Calculated properties

GW (G₀W₀@r2SCAN) gives monoclinic Sr3MoO6 (C2/m, #12) (10 GPa) a calculated band gap of 3.99 eV.

PBEsol gives layered LiCrO2 (R-3m) (spins alternating (10-11) planes) a largest spin moment on one atom of 2.233 μB and an energy relative to the ferromagnetic start of -133.2 meV per Cr atom. As measured, LiCrO2 (R-3m) has an ordered moment of 2.68 μB (for Cr, neutron diffraction).

r2SCAN+SOC predicts that orthorhombic La4Au3Pb (Pmm2, #25) has a formation energy of -0.86 eV per atom.

PBEsol predicts that tetragonal CuCd2ScTe4 (I-42m, #121) (using the CuCd2GaTe4 cell parameters) has a bulk modulus of 57 GPa.

LAK predicts that Ni4Cu3Zn (I4/mmm) has a calculated band gap of 0.00 eV.

r2SCAN gives monoclinic La7YO12 (Pm, #6) ((001) in-plane biaxial strain of -0.8%) a volume of 15.3 Å³ per atom.

rev-vdW-DF2 predicts that trigonal Zr3S5Te (P3m1, #156) has a formation energy of -1.57 eV per atom.

r2SCAN+rVV10 gives monoclinic NbHfPt2Se8 (C2/m, #12) a density of states within about 0.4 eV of the Fermi level of 0.265 states/eV per atom.

PBEsol gives orthorhombic La2Cu2Cd (Immm, #71) a density of states within about 0.2 eV of the Fermi level of 0.775 states/eV per atom.

PBEsol predicts that MnRh5Cu2 (I4/mmm) (+0.8% biaxial strain in the (100) plane) has a calculated band gap of 0.00 eV.

r2SCAN predicts that tetragonal MnCo2Al (P42/mmc, #131) has a calculated band gap of 0.00 eV.

SCAN gives cubic molybdenum trichloride (Pm-3m, #221) (1 GPa) a density of states within about 0.2 eV of the Fermi level of 1.113 states/eV per atom and a mean Fermi velocity of 3.704 10⁵ m/s.